Y3FeAl3Sn2 (P-62m, No. 189) was studied in DFT-PBEsol, where its bulk modulus K equals 83 GPa.

Within DFT-HSE06, a (11-20) film of Y3C (about 7 Å thick, with La for the outermost Y) is found to have an electronic density of states near the Fermi level (within about 0.2 eV) of 0.618 states/eV per atom.

Within DFT-r2SCAN, Ir4RhCu2 (Immm, No. 71) is found to have a cell volume per atom of 13.5 Å3/atom.

Within DFT-r2SCAN, the neutral nitrogen self-interstitial in HgZnC4N4Se4 (P1, No. 1) (28-atom supercell, elemental reference states) (remark: doubtful: it relaxed to a cell whose proportions differ from the given one's by over 8%) is found to have a defect formation energy of 3.14 eV.

Nickel replacing titanium in TiSi2 (P3212, No. 153) (substituted fraction x = 1/9) was studied in DFT-r2SCAN, where its lattice parameter a equals 4.678 Å, its unit-cell edge length c equals 6.519 Å, its ⟨d_NN⟩ (dopant site, 10-fold coordination) equals 2.661 Å and its atomic volume change ΔΩ/Ω_0 equals -1.557 %.

The (11-20) surface of Sc2In3N5 (R3m) (5.2 Å film) was studied in HISS, where its E_vac − E_VBM equals 5.30 eV.

Within HISS, the Sc4NbCo5(1 1 0) surface (P4/mmm, No. 123) (d_slab = 8.7 Å) (remark: doubtful: it includes the strain energy of another functional's geometry) is found to have a specific surface energy of 1.91 J m-2.

Experiment gives ZrSe2 (P-3m1) an ionisation energy of 6.12 eV (single crystal, (001) face, photoemission). Within HSE06+D3, a sheet of ZrSe2 (P63mc) (3 layers) (remark: doubtful) is found to have an E_vac − E_VBM of 6.17 eV.

Within N12, the (110) surface of CoV (Pm-3m) (8.1 Å film) is found to have a magnetic moment of 0.49 μB/atom.

the IrNi(0 0 1) surface (I41/amd, No. 141) (d_slab = 11.2 Å) was studied in DFT (LDA), where its electronic density of states near the Fermi level (within about 0.2 eV) equals 1.523 states/eV per atom.

Within rVV10, rhodium replacing silicon in CdI2-type SiS2 (P-3m1, No. 164) (substituted fraction x = 1/9) is found to have a calculated largest E_g near the Fermi energy of 1.296 eV and a calculated energy gap between occupied and unoccupied states of 0.000 eV.

Within DFT-r2SCAN, nickel replacing titanium in MgTi2O4 (Fd-3m, No. 227) (25% Ni substitution) (remark: doubtful) is found to have an atomic volume change ΔΩ/Ω_0 of -0.468 %.

Within PET-OMAD-S+D3(BJ) (machine-learned potential), In3Al2AsSb4 (C2, No. 5) is found to have a cell volume per atom of 29.8 Å3/atom.

Se substituting for As in Ga2AsSb (I-42d) (1 in 8) was studied in SevenNet-l3i5 (machine-learned potential), where its energy of substitution equals -0.08 eV.

Mg2CdHgSe4 (I-42m, No. 121) was studied in r2SCAN0, where its calculated largest E_g near the Fermi energy equals 2.908 eV and its calculated energy gap between occupied and unoccupied states equals 2.908 eV.

Platinum replacing tantalum in trirutile Ta2VO6 (substituted fraction x = 1/8) was studied in vdW-DF2 (remark: not the ground state; doubtful: it includes the strain energy of another functional's geometry), where its energy of substitution equals 6.88 eV.

Ba2ZnSn (Fm-3m, No. 225) was studied in DFT-HSE06 (remark: doubtful: it includes the strain energy of another functional's geometry), where its formation energy from the elements equals -0.49 eV per atom.

Within HSEsol, the (010) surface of KHO (P21/c) (5.9 Å film) (remark: doubtful: it includes the strain energy of another functional's geometry) is found to have a specific surface energy of 0.37 J m-2.

the HfTiMnRh(1 1 0) surface (P4mm, No. 99) (d_slab = 4.4 Å) was studied in DFT-r2SCAN (remark: doubtful), where its avg. NN distance r_NN equals 2.570 Å, its separation of the film's two opposite outermost atomic planes equals 2.462 Å and its min. internuclear distance equals 2.508 Å.

Within DFT-r2SCAN, Ba2AlTaO6 (Fm-3m, No. 225) is found to have a lattice parameter a of 7.974 Å.

AgZn2 (P63/mmc, No. 194) was studied in PET-OMat-S (machine-learned potential), where its formation energy from the elements equals -0.04 eV per atom.

Within DFT-r2SCAN, Cl substituting for S in CdZn3S2Te2 (P-4m2) (1 in 8) is found to have an energy of substitution of 1.34 eV.

Within DFT-HSE06, the GaSiO3(10-11) surface (P-31m, No. 162) (d_slab = 10.1 Å) is found to have an E_vac − E_VBM of 7.84 eV.

The (100) surface of CrRh2Co (I4/mmm) (3.7 Å film) was studied in DFT-HSE06 (remark: doubtful: it includes the strain energy of another functional's geometry), where its specific surface energy equals 2.06 J m-2.